DFT results

compound, symmetry, system, theory, remark, result, lab value
Zn2H2O, I-4m2, -, DFT-r2SCAN, -, calculated band gap E_g 2.54 eV, -
Sr8MgAl3Nb4O24, Pm-3m, neutral O vacancy, DFT-r2SCAN, -, vacancy-induced change in total magnetic moment 0.00 μ_B, -
MgCuKTe2, #156, -, DFT-r2SCAN, -, calculated direct band gap 1.32 eV, -
Co3Ir, R-3m, -, DFT-r2SCAN, -, net spin moment 0.00 μB per atom, -
AuIrNi4TaTe2 (100) surface, #12, NM calculation, DFT-r2SCAN, -, electron work function 4.10 eV, -
PdMn2, #71, -, DFT-r2SCAN, -, formation energy with respect to competing phases 11 meV atom⁻¹; N(E_F) 0.59 per eV per atom, -
Ti8Na8S31, #1, -, r²SCAN+rVV10, -, ΔE_f -1.15 eV/atom, -
In3Pd4Ti (001) surface, #59, -, DFT-r2SCAN, -, surface energy per unit area 0.75 J/m2, -
Bi2Sn12HgIr11Ni2 (0001) surface, #166, "alternate slab termination, spin-restricted", DFT-r2SCAN, -, surface energy per unit area 0.39 J/m2, -
Ga2Hg6Se9 (111) surface, #118, -, DFT-r2SCAN, perhaps lowered by a distortion, surface energy per unit area 0.25 J/m2, -
Al3Ag5F14, #128, -, r²SCAN+D4, -, net spin moment 0.00 μB per atom, -
AlZn2Pt8Ir, #123, -, DFT-r2SCAN, -, ΔE_f -0.44 eV/atom, -
Zn4SrTe5, #198, -, r²SCAN+rVV10, -, ΔE_f -0.76 eV/atom, -
Ta2AgNaO6, #12, -, DFT-r2SCAN, -, net spin moment 0.00 μB per atom, -
GaScCuO4, #10, -, DFT-r2SCAN, -, ΔE_f -2.29 eV/atom, -
Ga4As2O9, #53, -, DFT-r2SCAN, -, shear modulus 59 GPa; Young's modulus of elasticity 153 GPa, -
Sc4P3, I-43d, (310) surface, DFT-r2SCAN, -, surface energy per unit area 1.35 J/m2, -
Sr2LiSiB3O9, #176, -, DFT-r2SCAN, -, bulk modulus K 166 GPa, -
In2BaO4 (001) surface, #62, -, DFT-r2SCAN, -, surface energy per unit area 1.03 J/m2, -
Ti7MoN8, Fm-3m, -, DFT-r2SCAN, -, cell volume per atom 9.5 A^3/atom, -
Ti3CO3, #11, -, DFT-r2SCAN, -, calculated band gap E_g 0.00 eV, -
Zn12Li14N13, #146, -, DFT-r2SCAN, -, ΔE_f -0.39 eV/atom, -
Mo3Hg2I7Br, #2, -, r²SCAN+rVV10, -, elongation of the Wulff polyhedron 1.09; ECS flatness 1.38; largest {hkl} Wulff area fraction 30 %; ⟨γ⟩_Wulff 0.18 J/m2; formation energy ΔE_f for a 5 nm crystallite -0.380 eV/atom; ECS sphericity 0.89, -
FeCoAs, F-43m, compare: mixture, PBEsol against the same mixture relaxed again, -, PBEsol energy relative to the mixture of competing phases 55 meV atom⁻¹, -
Re3InN6, #182, -, r²SCANh, -, cell volume per atom 11.7 A^3/atom, -
AcBO3, #62, -, DFT-r2SCAN, -, ρ 7.01 g/cm³; formation energy with respect to competing phases -145 meV atom⁻¹; energy of cohesion 7.01 eV/atom, -
AlCaNaH2F4, #150, -, r²SCAN+rVV10, -, ΔE_f -2.69 eV/atom, -
NiPd3Si4, Pmc21, "(110) surface, no spin", DFT-r2SCAN, -, surface energy per unit area 1.45 J/m2, -
cupric chloride (CuCl2), #58, -, r²SCAN+rVV10, -, largest atom-resolved magnetic moment 0.57 μ_B; saturation magnetic polarisation J_s 0.00 T; E(lowest non-FM order) − E(FM) -3 meV per magnetic atom, "CuCl2 (monoclinic layered, C2/m): ordered moment 0.5 μB (for Cu, 2 K, neutron powder diffraction)"
Hf2CeON3, #62, -, DFT-r2SCAN, -, ΔE_f -2.27 eV/atom, -
Bi3Sb2S2, #166, -, r²SCAN+rVV10, -, net spin moment 0.00 μB per atom, -
Ru4TiSi5 (113) surface, #123, -, DFT-r2SCAN, -, surface energy per unit area 2.01 J/m2, -